Simulation summary

With r²SCAN, we obtain for Ac2TlGe2 in P4/mbm a shear modulus of 30 GPa and a Young's modulus of 77 GPa. With r²SCAN, we obtain for the (010) surface of double perovskite La<sub>2</sub>MgTiO<sub>6</sub> (remark: with the NH3 split) an adsorption energy of NH3 on a metal or metalloid ion of -1.20 eV. Calculations on andalusite-type Al<sub>2</sub>GeO<sub>5</sub> (ion: Ag, by: interstitial, directions: 1) with r²SCAN (on a learned potential's structures, which DFT didn't relax again where its forces were small, with any size correction from that potential's own relaxations) yield a migration barrier for interstitial Ag along the easiest path of 3.01 eV. Calculations on V<sub>3</sub>C<sub>2</sub> in Cmcm, no. 63 with r²SCAN yield a shear modulus of 173 GPa and a Young's modulus of 432 GPa. Calculations on MgAl<sub>2</sub>SiN<sub>4</sub> in I-42m, no. 121 with r²SCAN yield an energy of formation of -1.46 eV per atom. With r²SCAN, we obtain for the (101) surface of Zr<sub>2</sub>Ru<sub>5</sub>SiB<sub>2</sub> in P4/mbm, no. 127 a work function of 3.79 eV. With HSE06, we obtain for Sr<sub>4</sub>CaO<sub>5</sub> in I4/m, no. 87 a calculated least direct gap of 4.98 eV. With r²SCAN, we obtain for the (111) surface of Nd<sub>2</sub>Ir<sub>2</sub>O<sub>7</sub> in Fd-3m, no. 227 a surface energy of 1.30 J/m². With DD-RSH-CAM, we obtain for cubic CaSiO3 perovskite in Pm-3m a calculated excess of the least direct gap over the band gap by DD-RSH-CAM of 1.07 eV. As measured, Sr2Cu2CoO2S2 (I4/mmm) has a volume of 15.68 Å³/atom (diffraction). Calculations on Sr<sub>2</sub>Cu<sub>2</sub>CoO<sub>2</sub>S<sub>2</sub> in I4/mmm, no. 139 with r²SCAN+rVV10 yield a volume of 15.3 Å³ per atom. Calculations on CaLaAlO4 in I4mm with r²SCAN yield a density of 5.31 g/cm³, an energy above competing phases of 29 meV/atom and a cohesive energy of 6.47 eV/atom. Calculations on Ca<sub>2</sub>HfO<sub>4</sub> in Pbca, no. 61 with r²SCAN+rVV10 yield an energy of formation of -3.54 eV per atom.